Computed values

GGA-PBEsol run on rhombohedral ZnB2GeO6 in R-3, no. 148 finished: lowest Γ-point phonon frequency excluding acoustic modes (imaginary reported as negative) = 170.4 cm^-1, one-third of the trace of the high-frequency dielectric tensor = 3.790, polarization-averaged long-wavelength refractive index = 1.947, extraordinary minus ordinary refractive index = -0.132
r²SCAN run on hexagonal WZrC2 in P-6, no. 174, on the lattice of WTiC2 finished: density of electronic states g(E) within roughly 0.4 eV on either side of the Fermi level = 0.493 states/eV per atom
HSE run on monoclinic Sr2YScAg2Se6 in Cm, no. 8 finished: calculated E_g (direct) = 1.405 eV
r²SCAN run on rhombohedral NiRhF6 in R-3, no. 148, -2.4% biaxial strain in the (0001) plane finished: lowest Γ-point phonon frequency excluding acoustic modes (imaginary reported as negative) = 153.5 cm^-1
GGA-PBEsol run on hexagonal VNi5 in P-62m, no. 189 finished: compression modulus = 240 GPa
HSE06+D3(BJ) run on monoclinic selenium (Se) in C2/m, no. 12 finished: atomic volume = 25.5 Å³ per atom [lab value: Se (P21/c): volume = 30.13 Å³/atom (diffraction)]
MACE-MPA-0 (machine-learned potential) run on tetragonal TaTiRh4Al6 in I4/mmm, no. 139 finished: VRH shear modulus G = 88.07 GPa, Hill-averaged Young's modulus = 227.6 GPa, max. Γ phonon freq. (computed cell) = 356.1 cm^-1, energy relative to the composition-weighted average of TiRh2Al3 and TaRh2Al3 in their P4/mmm forms = 3.139 meV per atom, VRH Poisson's ratio = 0.292, polycrystalline longitudinal sound velocity = 6.258 km s⁻¹
LDA run on tetragonal Cu5SnSb in P4/mmm, no. 123 finished: density of electronic states g(E) within roughly 0.2 eV on either side of the Fermi level = 0.271 states/eV per atom
rVV10 run on monoclinic ordered InTe0.5Se0.5 in Cm, no. 8, +3% uniaxial strain along [010], other dimensions held (remark: doubtful: it relaxed to a cell whose proportions differ from the given one's by over 8%; without LO-TO splitting) finished: top zone-centre optical mode = 183 cm^-1
HSE12 run on hexagonal BaZnSi in P-6m2, no. 187 finished: atomic volume = 27.0 Å³ per atom [lab value: BaZnSi (P63/mmc): volume = 26.90 Å³/atom (diffraction)]
GGA-PBEsol run on rhombohedral ordered In2Si0.5Ge1.5O7 in R-3m, no. 166 finished: VRH shear modulus G = 90.98 GPa, Hill-averaged Young's modulus = 239.9 GPa, max. Γ phonon freq. (computed cell) = 823.3 cm^-1, VRH Poisson's ratio = 0.319, polycrystalline longitudinal sound velocity = 7.090 km s⁻¹, polycrystalline transverse sound velocity = 3.659 km s⁻¹
HSE run on monoclinic gadolinium pyrosilicate (Gd2Si2O7) in C2/m, no. 12 (remark: without LO-TO splitting) finished: top zone-centre optical mode = 1071 cm^-1
GGA-PBEsol run on HfAs in R3m (remark: doubtful) finished: intrinsic resistivity at 300 K = 44.6 uOhm cm
HSE06+D3(BJ) run on monoclinic BiSbTe3 in P2/m, no. 10, at 1.5 GPa finished: calculated band gap = 0.29 eV
r²SCAN run on trigonal SrRh2P2 in P3221, no. 154 finished: atomic volume = 18.5 Å³ per atom
r²SCAN run on monoclinic H2Pb2SOI2 in Cm, no. 8 (remark: doubtful: it includes the strain energy of another functional's geometry) finished: formation energy per atom = -0.80 eV per atom
GGA-PBEsol run on tetragonal FeRh2In in P4/mmm, no. 123 (remark: without LO-TO splitting) finished: top zone-centre optical mode = 228 cm^-1
PBEsol on HSE06 bands with spin–orbit coupling run on wurtzite beryllium selenide in P63mc, no. 186 (remark: doubtful) finished: μ_h,⊥ (⊥ to strained plane, T = 300 K) = 389.9 cm²/(V s)
GGA-PBEsol run on monoclinic hafnium oxide, at 2 GPa finished: Debye temperature from elastic constants = 472.6 K [lab value: HfO2 (P21/c) at ambient pressure: Debye temperature = 484 K (polycrystal, from elastic constants, from sonic-resonance elastic moduli)]
PET-MAD-S 1.6 (machine-learned potential) run on Rb2GaF5 in P4/mmm finished: formation energy per atom = -3.07 eV per atom
GGA-PBEsol run on W2RhCu in I4/mmm finished: formation energy per atom = 0.15 eV per atom
TM run on orthorhombic Sc4GaAlN6 in Amm2, no. 38 finished: m_e* = 0.31 m0
CHGNet 0.3.0 (machine-learned potential) run on tetragonal Hf2Co in I4/mcm, no. 140 finished: atomic volume = 17.9 Å³ per atom
GGA-PBEsol run on monoclinic scandium niobate (ScNbO4) in C2/c, no. 15 finished: VRH shear modulus G = 55.47 GPa, Hill-averaged Young's modulus = 149.5 GPa, max. Γ phonon freq. (computed cell) = 794.0 cm^-1, VRH Poisson's ratio = 0.347, polycrystalline longitudinal sound velocity = 6.774 km s⁻¹, polycrystalline transverse sound velocity = 3.275 km s⁻¹